DFT results

1. TiPd₇ [I4/mmm], +1.2% equibiaxial strain in (100): HSE06 volume 15.0 Å³ per atom
2. AuPS₂ [Pm], +2% equibiaxial strain in (100): PET-MAD-S 1.6+D3(BJ) (machine-learned potential) volume 22.5 Å³ per atom
3. NdInOSe2 [P4/nmm], at 1.5 GPa: PET-OMat-S (machine-learned potential) volume 22.3 Å³ per atom
4. GaAl₂As₂Sb [Imm2]: PET-OMAD-S (machine-learned potential) volume 24.7 Å³ per atom
5. monoclinic wolframite-type CuWO₄, +2% equibiaxial strain in (010): PET-OMat-S (machine-learned potential) (remark: not the ground state) volume 11.7 Å³ per atom [experiment: unstrained CuWO4 (P-1): volume 11.02 Å³/atom (diffraction)]
6. InGaSTe [P3m1]: rVV10 volume 29.4 Å³ per atom
7. Cd2Mn2SeTe3 [P3m1]: r2SCAN+rVV10 (remark: not the ground state) volume 31.4 Å³ per atom
8. HgZn₇S₆Te₂ [P3m1], +2% equibiaxial strain in (0001): r2SCAN volume 23.1 Å³ per atom
9. Cs₄Ag₂CuAuTe₄ [Imm2]: HSE06 volume 37.0 Å³ per atom
10. Ca₆S₅Se [C2/m]: BEEF-vdW volume 24.3 Å³ per atom
11. CuAgSb [P4/nmm]: HSE06 volume 18.7 Å³ per atom
12. Ba₂In [I4/mcm]: LDA volume 43.5 Å³ per atom
13. Ga₄N₃As [P3m1]: BEEF-vdW volume 14.5 Å³ per atom
14. BaSrTe₂ [R3̄m], +3% strain applied along the [112̄0] axis: r2SCAN+D3(BJ)-ATM volume 40.6 Å³ per atom
15. Cd₂Si₂PSbAs₂ [C2], +2% strain applied along the [010] axis: r2SCAN volume 24.8 Å³ per atom
16. PbCdSn₂Te₄ [P2/m], -1.6% strain applied along the [001] axis: LDA volume 29.8 Å³ per atom
17. Lu3S4 [C2/m]: HSE06 volume 22.7 Å³ per atom
18. BaSrF₂ [R3̄m]: SOGGA volume 27.3 Å³ per atom
19. SrCaO₂ [I4₁/amd], +1.5% strain applied along the [110] axis: r2SCAN volume 15.6 Å³ per atom
20. 1T-TaSe₂ [P3̄m1], +2% strain applied along the [11̄00] axis: rev-vdW-DF2 volume 22.4 Å³ per atom [experiment: unstrained TaSe2 (P63/mmc): volume 21.67 Å³/atom (diffraction)]
21. LuVS₄ [C2/c]: SevenNet-0 (machine-learned potential) volume 19.4 Å³ per atom
22. Rb₃SbTe₃ [R3m]: B3PW91 volume 45.8 Å³ per atom
23. AgIn₂BiI₆ [R3]: AM05 volume 40.1 Å³ per atom
24. BGe₂P [I4̄2d]: WC volume 16.8 Å³ per atom
25. GaAlAs₂ [R3̄m]: PET-MAD-S 1.6 (machine-learned potential) volume 18.6 Å³ per atom
26. Ba₂SrS₃ [P3̄m1]: PET-OMat-S (machine-learned potential) volume 31.7 Å³ per atom
27. NaNbS2 [P63/mmc]: WC volume 17.7 Å³ per atom [experiment: volume 17.81 Å³/atom (diffraction)]
28. Ta₂CO [P4/mmm]: HSE06 volume 10.9 Å³ per atom
29. AgAlSSe [I2₁2₁2₁]: PET-MAD-S 1.6 (machine-learned potential) volume 22.8 Å³ per atom
30. BaLa2O3 [P-3m1]: HSEsol+SOC volume 17.5 Å³ per atom
31. Ru₂Ge [Immm]: LDA volume 14.0 Å³ per atom
32. Al₆PAs₃Sb₂ [P3m1]: r2SCAN volume 24.5 Å³ per atom